First-principles data

* K2NiF4-type Sr2VO4, (0 0 1) facet, 18.8 Å thick film: r2SCAN+rVV10 vacuum work function 2.05 eV
* TiS, slab model of the (10-10) surface, about 8 Å thick, with oxygen in place of the outermost sulfur: DFT-PBE vacuum work function 2.60 eV
* Ni2Ga2S4Br3Cl, freestanding sheet: DFT (LDA) vacuum work function 5.79 eV
* ordered HfTe0.5Se1.5 (P-3m1), freestanding sheet, 1L: DFT-PBEsol vacuum work function 5.04 eV
* Sn2TeSSe2 (P2/m), freestanding sheet, 2 ML: r2SCAN+D3(BJ) vacuum work function 5.54 eV
* rhombohedral GeSe (R3m), freestanding sheet, 5 ML: rev-vdW-DF2 (remark: doubtful) vacuum work function 5.42 eV; vs measured: GeSe (Pnma): work function 5.27 eV (photoemission)
* PbS, neutral Pb vacancy in a sheet, 36-atom cell: r2SCAN+rVV10 vacuum work function 4.93 eV
* ordered Hf0.5Ti0.5N (P4/nmm), (1 0 0) facet, 4.7 Å thick film: DFT-PBEsol vacuum work function 3.15 eV
* PdNiSi2, slab model of the (010) surface, film thickness ~12 Å, plane indexed on the ordered lattice, Pt replacing the outermost Pd atoms: PW91 vacuum work function 4.71 eV
* WSiGe (Pmmn), (0 1 0) facet, 12.1 Å thick film: DFT (r2SCAN) vacuum work function 4.60 eV
* 1T-TiSe2, freestanding sheet, 3 ML: r2SCAN+rVV10 vacuum work function 5.51 eV
* CoSi2, slab model of the (110) surface, thickness t ≈ 8 Å: DFT (LDA) vacuum work function 5.21 eV
* ZrSnSe4 (P2/m), sheet, 1 layer: PBE+D3(BJ) vacuum work function 5.82 eV
* CoZn (P-6m2), (11-20) surface, 5.1 Å film: DFT-PBEsol vacuum work function 4.37 eV
* MoIr (P-6m2), (11-20) facet, 8.3 Å thick film: DFT-PBEsol vacuum work function 4.58 eV
* Sc5Cl8 (C2/m), freestanding sheet, 2 ML: PBE+D3(BJ) vacuum work function 3.55 eV
* C54-TiSi2, (0 0 1) facet, 6.4 Å thick film: RPBE vacuum work function 3.67 eV; vs measured: TiSi2 (Fddd): work function 4.1 eV
* Re3Ni, slab model of the (0001) surface, about 9 Å thick, with platinum in place of the outermost nickel: PW91 vacuum work function 5.09 eV
* tetragonal WSi2 (I4/mmm), (0 0 1) facet, 7.8 Å thick film: DFT-PBEsol vacuum work function 4.57 eV; vs measured: WSi2 (I4/mmm): work function 4.62 eV
* PdAu3, slab model of the (111) surface, thickness t ≈ 9 Å: DFT (LDA) vacuum work function 5.67 eV
* CoPd (Pmmn), (1 0 0) facet, 5.3 Å thick film: DFT (r2SCAN) vacuum work function 4.43 eV
* Pd4Se (P-421c), (0 0 1) facet, 11.3 Å thick film: DFT (r2SCAN) vacuum work function 4.72 eV
* Ag, (1 1 1) facet, 9.6 Å thick film: DFT-PBE vacuum work function 4.48 eV; vs measured: work function 4.56 eV (fcc, single crystal, (111) face)
* MnP-type PdSn, (0 1 0) facet, 7.9 Å thick film: DFT (r2SCAN) vacuum work function 4.36 eV
* HfNbCN (R3m), (11-20) surface, 6.3 Å film: DFT-PBE vacuum work function 3.63 eV
* Ca2N (R-3m), (11-20) facet, 5.3 Å thick film: DFT (LDA) vacuum work function 2.57 eV; vs measured: Ca2N (R-3m): work function 2.6 eV (photoemission)
* Fe, (001) film, about 10 Å thick, with Ru for the outermost Fe: DFT-PBE vacuum work function 4.61 eV
* ThPd2Si2, (100) film, about 10 Å thick: DFT (r2SCAN) vacuum work function 4.13 eV
* ZrN, slab model of the (10-10) surface, about 11 Å thick, with arsenic in place of the outermost nitrogen: DFT-PBE vacuum work function 4.82 eV
* B2 HfCo (Pm-3m), (110) surface, 8.8 Å film: DFT-PBEsol (remark: not the ground state) vacuum work function 4.02 eV
* rhombohedral Sb (R-3m), (10-11) surface, 14.4 Å film: DFT-PBE vacuum work function 4.47 eV; vs measured: Sb (rhombohedral, R-3m): work function 4.55 eV
* blue gold (AuIn2), (1 1 1) facet, 15.1 Å thick film: PBE+D3(BJ) vacuum work function 4.03 eV